Calculated properties

## InGa2PSb2 [P3m1], using the Ga2InAsSb2 cell parameters
DFT-PBEsol results
electronic density of states near the Fermi level (within about 0.2 eV): 0.107 states/eV per atom

## Ti2NiAl5 [P2]
DFT-PBEsol results
electronic density of states near the Fermi level (within about 0.2 eV): 0.612 states/eV per atom

## TiSi4C5 [R3m]
DFT-r2SCAN results
remark: doubtful: it includes the strain energy of another functional's geometry
E_form: -0.3 eV atom⁻¹

## NiCoGeSi [Pmn2_1]
DFT (LDA) results
E_form: -0.5 eV atom⁻¹

## Ru2Th [Fd-3m]
DFT-PBEsol results
VRH Poisson's ratio: 0.463
polycrystalline P-wave velocity: 3.984 km s⁻¹
polycrystalline transverse sound velocity: 1.047 km s⁻¹
Θ_D (elastic): 135.6 K

## LuIn2GaO6 [R3]
DFT-PBE results
volume per atom: 13 A^3/atom

## SnSiO4 [Pmn2_1], +1.2% isotropic strain within the (001) plane
DFT-PBE results
volume per atom: 10 A^3/atom

## hexagonal NiMg2
SCAN results
electronic density of states near the Fermi level (within about 0.4 eV): 0.467 states/eV per atom

## SnCdSi2O6 [C2/c], -2.4% isotropic strain within the (001) plane
DFT-r2SCAN results
cell parameter a: 10.40 Å
lattice parameter b: 8.968 Å
c: 5.499 Å
mass density: 5.121 g cm⁻³
average nearest-neighbor distance ⟨d_NN⟩: 1.737 Å
minimum first-shell coordination distance d_min of Cd: 2.216 Å

## CdCl2 [R-3m], uniaxial [11-20] strain of +1%
HSE06@PBE results
theoretical VBM–CBM gap: 4.7 eV
experimental value: unstrained CdCl2 (R-3m): band gap = 6.4 eV (single crystal, near-normal-incidence reflectance)

## ZrHf3O8 [P-42m]
DFT-PBEsol results
remark: doubtful: two programs disagree under PBEsol
static relative permittivity: 61

## BaSrNb2O6 [R-3m], on the lattice of BaSrTi2O6
DFT (LDA) results
average nearest-neighbor distance ⟨d_NN⟩: 2.111 Å
average Nb-site bond length (6 nearest neighbors): 1.950 Å

## InScN2 [C2/m], uniaxial [001] strain of -1.2%
DFT-PBE results
maximum distance from Sc to its first-shell neighbors: 2.306 Å
mean transverse normal strain: 0.299 %

## CO2 [P3221]
HSE06@PBE results
theoretical direct gap E_g,dir: 8.652 eV

## Ga2In4P3As3 [Cm], under +5.4% shear between [001] and [010]
DFT-r2SCAN results
average nearest-neighbor distance ⟨d_NN⟩: 2.477 Å
minimum first-shell coordination distance d_min of Ga: 2.377 Å
maximum distance from Ga to its first-shell neighbors: 2.487 Å

## B12PbSi [P4/mmm]
DFT-PBE results
electron effective mass: 0.30 m_e

## Sn2PbAu2Li [R3m]
DFT-r2SCAN results
volume per atom: 24 A^3/atom

## CsNbWO6 [Imma], +4.5% biaxial strain in the (100) plane
DFT-PBE results
electron effective mass: 0.83 m_e

## AlGaPSb [R3m]
PET-OMAD-S (machine-learned potential) results
C44: 28.56 GPa

## MgPb4S3Se2 [Cm], +3% shear strain between [001] and [010]
DFT-PBE results
hole eff. mass (directional harmonic avg.): 0.225 m_e
E_strained − E_unstrained: 2.574 meV atom⁻¹
τ: 1.025 GPa

## delafossite InCuO2, +1.5% isotropic strain within the (0001) plane
PBE0 results
theoretical direct gap E_g,dir: 3.094 eV

## PbGe9 [Imm2], uniaxial [100] strain of -1.5%
DFT-PBE results
maximum distance from Pb to its first-shell neighbors: 2.736 Å
mean transverse normal strain: 0.373 %

## SrTaNb2O6 [Amm2], +0.8% uniaxial strain along [001]
DFT (LDA) results
volume per atom: 12 A^3/atom

## double perovskite AgCs2SbCl6, uniaxial [001] strain of -3%
DFT-PBE results
E_strained − E_unstrained: 2.372 meV atom⁻¹
uniaxial stress (tension positive): -0.844 GPa

## Ti2ZrHfSe8 [Pmm2], under +1.8% shear between [100] and [010]
HSEsol results
theoretical direct gap E_g,dir: 0.653 eV

## GaIn3P2As2 [Cm], uniaxial [010] strain of -0.5%
MACE-MPA-0 (machine-learned potential) results
E_strained − E_unstrained: 0.149 meV atom⁻¹
uniaxial stress (tension positive): -0.358 GPa

## BN [P6_3/mmc], initially NiAs-type
vdW-DF-cx results
remark: doubtful: it includes the strain energy of another functional's geometry
energy per atom referenced to the Fmm2 structure: 1684 meV atom⁻¹

## Cr2Te3 [R-3]
DFT-PBEsol results
magnetization M: 0.0 μ_B/atom
experimental value: Cr2Te3 (P-31c): net moment = 0.8 μB/atom (from magnetisation measurements)

## SnGe5N8 [Pm], -3.6% isotropic strain within the (001) plane
DFT-r2SCAN results
maximum distance from Sn to its first-shell neighbors: 2.026 Å
out-of-plane strain ε_⊥ for the (001) orientation: 2.518 %

## AlScGaInS6 [R3]
DFT-PBE results
electron effective mass: 0.40 m_e

## MnSe [P63/mmc], +1% biaxial strain in the (10-10) plane
MACE-MPA-0 (machine-learned potential) results
E_strained − E_unstrained: 1.175 meV atom⁻¹
mean in-plane stress σ_∥ (positive = tensile): 0.931 GPa

## BaBrI, atomically thin sheet
DFT-PBE results
remark: doubtful
hole eff. mass (directional harmonic avg.): 1.398 m_e